Calculated properties

Q: What does r²SCAN give for MgSnO3 (Cmcm)?
A: The atomic volume is 10.8 A^3/atom.

Task: estimate the GGA-PBEsol result for Fe4InGa (P-3m1) (1 + 1 superlattice).
Answer: atomic volume 13.0 A^3/atom

Q: What does PET-OMat-S (machine-learned potential) give for Al₂Pd₂Ca₂SiGe (Pm, #6) (2/2 SL)?
A: The atomic volume is 20.9 A^3/atom.

Task: estimate the LAK result for ceria (CeO₂) (Fm3̄m, #225).
Answer: atomic volume 13.8 A^3/atom
Experiment gives CeO2 (Fm-3m) a volume of 13.20 Å³/atom (diffraction).

Task: estimate the r²SCAN result for tetragonal VLaO₄ (I4₁/amd, #141).
Answer: atomic volume 15.2 A^3/atom
Experimentally, VLaO4 (P21/c) has a volume of 13.90 Å³/atom (293 K, diffraction).

Q: What does r2SCAN+D3(BJ) give for NbSeS (P3̄m1, #164) (4/4 SL)?
A: The atomic volume is 20.5 A^3/atom.

Task: estimate the GGA-PBEsol result for Lu₄Sb₂BiAs (R3̄m, #166) (2/2 SL).
Answer: atomic volume 26.1 A^3/atom

Task: estimate the GGA-PBEsol result for InYO₃ (P6₃/mmc, #194).
Answer: atomic volume 14.0 A^3/atom
As measured, InYO3 (P63cm) has a volume of 13.86 Å³/atom (diffraction).

Q: What does HSE give for Ni₂SrBaS₆ (P6̄m2, #187) (1/1 SL)?
A: The atomic volume is 21.0 A^3/atom.

Task: estimate the PET-OMAD-S (machine-learned potential) result for Au2Ga (I4/mmm) (remark: doubtful: it relaxed to a cell whose proportions differ from the given one's by over 8%).
Answer: atomic volume 16.9 A^3/atom
In experiments on Au2Ga (Cmc21), the volume is 16.81 Å³/atom (diffraction).

Q: What does GGA-PBEsol give for Ga₂Al₂Co₃Mn (P4mm, #99) (2/2 SL)?
A: The atomic volume is 11.7 A^3/atom.

Task: estimate the r²SCAN result for Pb₂Ir (Fm3̄m, #225).
Answer: atomic volume 24.4 A^3/atom

Q: What does PET-OMat-S (machine-learned potential) give for ScTe (P6₃/mmc, #194)?
A: The atomic volume is 25.6 A^3/atom.
When it is measured, the volume is 24.71 Å³/atom (293 K, diffraction).

Task: estimate the MACE-MPA-0 (machine-learned potential) result for AuCsSeS (Pmc2₁, #26) (2/2 SL).
Answer: atomic volume 33.5 A^3/atom

Task: estimate the r2SCAN+D3(BJ)-ATM+SOC result for W₃Mo₃Si₂ (R32, #155) (1/1 SL).
Answer: atomic volume 14.6 A^3/atom

Q: What does GGA-PBEsol give for Ni₃Ir₃ZrHf (Pmm2, #25) (1/1 SL)?
A: The atomic volume is 14.0 A^3/atom.

Q: What does LDA give for Ga₂ZnIr₂Co₂Fe (P4/mmm, #123) (2/2 SL)?
A: The atomic volume is 12.0 A^3/atom.

Task: estimate the MACE-MPA-0 (machine-learned potential) result for Al₂NiCoTi (Pm, #6) (1/1 SL).
Answer: atomic volume 13.3 A^3/atom

Q: What does r²SCAN give for InAg₂Ba₂ (Immm, #71)?
A: The atomic volume is 31.6 A^3/atom.

Task: estimate the EAM (force field) result for Ta (Im3̄m, #229).
Answer: atomic volume 18.0 A^3/atom
When it is measured, the volume is 18.06 Å³/atom (diffraction).

Task: estimate the vdW-DF-C09 result for BaCsSb (P6₃/mmc, #194).
Answer: atomic volume 39.9 A^3/atom

Q: What does r²SCAN give for rutile NbO2 (P42/mnm)?
A: The atomic volume is 11.8 A^3/atom.
When NbO2 (I41/a) is measured, the volume is 11.72 Å³/atom (diffraction).

Task: estimate the PET-OMat-S (machine-learned potential) result for Co₂Cr₂SiGe (P3̄m1, #164) (2/2 SL).
Answer: atomic volume 11.8 A^3/atom

Task: estimate the r2SCAN+rVV10 result for PdPtSi (P4/nmm).
Answer: atomic volume 14.9 A^3/atom

Q: What does PBEsol+D3 give for ZnMg₃Se₄ (P4̄3m, #215)?
A: The atomic volume is 24.5 A^3/atom.

Q: What does HSE give for delafossite GaCuO₂?
A: The atomic volume is 11.0 A^3/atom.
As measured, it has a volume of 11.32 Å³/atom (diffraction).

Task: estimate the PET-OMat-S (machine-learned potential) result for Al₈Fe₂CoMn (P4/mmm, #123) (1/1 SL).
Answer: atomic volume 12.9 A^3/atom

Q: What does MACE-MPA-0 (machine-learned potential) give for MoCrP₂ (P6̄m2, #187) (4/4 SL)?
A: The atomic volume is 13.4 A^3/atom.

Task: estimate the r2SCAN+D3(BJ) result for Po₃AsP (P2/c, #13) (2/2 SL).
Answer: atomic volume 29.5 A^3/atom

Q: What does GGA-PBEsol give for GaHf₂C (R3m, #160)?
A: The atomic volume is 15.9 A^3/atom.

Task: estimate the GGA-PBEsol result for CuAu-type InCuSe₂.
Answer: atomic volume 24.1 A^3/atom
Experiment gives InCuSe2 (I-42d) a volume of 24.24 Å³/atom (diffraction).

Task: estimate the r²SCAN result for Al₃Cu₂Sc (P6/mmm, #191).
Answer: atomic volume 15.6 A^3/atom